First-principles data

Formula & Space group & Case & Method & Theoretical lowest direct bandgap [eV] & experiment \\
\hline
Sn$_2$GeSi & P$\bar{4}$m2, tetragonal & - & HSE06 & 0.595 & - \\
BaCF & C2/m, monoclinic & - & LDA & 3.265 & - \\
GaAl$_3$N$_3$P & Amm2, orthorhombic & - & LAK & 0.290 & - \\
SrCaF$_2$Br$_2$ & P$\bar{1}$, triclinic & - & LDA & 4.344 & - \\
zinc mercury indium fluoride ZnHgIn$_2$F$_{10}$ & P$\bar{1}$, triclinic & - & HSE06 & 4.263 & - \\
In$_3$AlAs$_2$Sb$_2$ & Pmm2, orthorhombic & +3% uniaxial strain along [010] & evGW@r2SCAN & 0.396 & - \\
SrGa$_2$SiN$_4$ & I$\bar{4}$2m, tetragonal & - & M05-2X & 6.071 & - \\
SiO$_2$ & Pna2$_1$, orthorhombic & - & HSE06 & 7.515 & SiO2 (P42/mnm): optical gap 8.75 eV (single crystal, 290 K, optical absorption threshold) \\
Rb$_2$TlNO$_4$ & Imm2, orthorhombic & - & HSE06 & 4.553 & - \\
MgCN$_2$ & R$\bar{3}$m, rhombohedral & -3% uniaxial strain along [11-20], other dimensions held & HSE06 & 5.988 & - \\
BaSrSbF & P4/nmm, tetragonal & on the lattice of BaSrBiF & r2SCAN & 1.330 & - \\
Li4CuNBrCl & Imm2 & -1% biaxial strain in the (010) plane & HSE06 & 2.343 & - \\